Calculations on YNbO₄ (yttrium niobate) in P2₁, #4 with PBEsol (remark: without LO-TO splitting) yield a highest Γ-point phonon frequency of 757 1/cm. Measurements on YNbO4 (M fergusonite (monoclinic), C2/c) find a highest zone-centre phonon of 815 cm⁻¹ (powder, Raman-active modes only, Raman spectroscopy). Calculations on CoIr in C2/m with MACE-MPA-0 (machine-learned potential) yield a modulus of rigidity (Hill average) of 144.6 GPa, an E_VRH of 368.9 GPa, a highest phonon frequency at q = 0 for the cell used in the calculation of 232.6 1/cm, a ΔH_mix from the P63/mmc end members Co and Ir of -18.08 meV atom⁻¹, a Poisson's ratio (Voigt–Reuss–Hill average) of 0.275 and a longitudinal acoustic velocity (polycrystalline average) of 5.349 km s⁻¹. Calculations on a neutral aluminum vacancy (V_Al) (site 3 of 3) in TiAl₃O₆ (titanium aluminum oxide) in R3, #146 (40-atom cell) with PBE (remark: doubtful) yield a DOS near EF (about ±0.4 eV) of 0.144 states/eV per atom and a spin polarization near the Fermi level of 75.34 %. With rVV10, we obtain for ordered Sn₀.₅Ge₀.₅BiSbS₄ in R3m, #160 a V/N of 25.3 Å3/atom. Calculations on the Mn₃S₂Se (010) surface in Immm, #71 (4.9 Å film) with LDA (remark: doubtful) yield a DOS near EF (about ±0.2 eV) of 0.790 states/eV per atom. Calculations on Br₂H₄MnO₂ in C2/m, #12 with PBEsol (remark: not the ground state) yield a magnetization M of 0.56 Bohr magnetons per atom. Calculations on MgBi₂TiO₆ (magnesium bismuth titanium oxide) in R3̄, #148 with PBEsol yield a computed smallest direct gap of 2.428 eV. Calculations on cubic perovskite calcium titanium oxide with r2SCAN yield a V/N of 11.4 Å3/atom. When CaTiO3 (Pnma) is measured, the volume is 11.18 Å³/atom (diffraction). With r2SCAN, we obtain for F substituting for O (2-fold site) in InVO3 in R32 (16.7% F) a DOS near EF (about ±0.4 eV) of 0.178 states/eV per atom, a spin polarization near the Fermi level of 89.42 %, a cell spin magnetic moment of 4.979 μB and a maximum local spin moment of 1.832 μB. With r²SCAN+SOC, we obtain for phosphorus incorporated on the silicon sublattice (P_Si) (site 2 of 2) in C₅Si₄Ta in Imm2, #44 (25% P) a DOS near EF (about ±0.4 eV) of 0.208 states/eV per atom. Calculations on chlorine incorporated on the oxygen sublattice (Cl_O) (site 3 of 6) in ordered W₀.₅Mo₀.₅O₃ in Pc, #7 (8.33% Cl) with RPBE (remark: doubtful: the moment doesn't fit the electron count, so bands are partly filled on this k-mesh) yield a cell spin magnetic moment of 0.520 μB and a maximum local spin moment of 0.248 μB. With PBE0@PBE, we obtain for AlGa₂NP₂ in Imm2, #44 a computed smallest direct gap of 1.716 eV.